DFT (PBEsol) predicts that MgScGe2 (P4/mmm, #123) has a volume per atom of 18 A^3/atom. PET-OMat-S (machine-learned potential) gives TiAg (Pmma, #51) a volume per atom of 17 A^3/atom. In experiments on TiAg (P4/mmm), the volume is 17.17 Å³/atom (diffraction). GFN1-xTB (tight binding) gives rock-salt AgCl (Fm-3m) (+0.8% uniaxial strain along [111]) a volume per atom of 22 A^3/atom. In the lab, unstrained AgCl (Fm-3m) shows a volume of 21.33 Å³/atom (diffraction). r2SCAN meta-GGA predicts that Ta2Mo2CN (P-3m1, #164) has a volume per atom of 13 A^3/atom.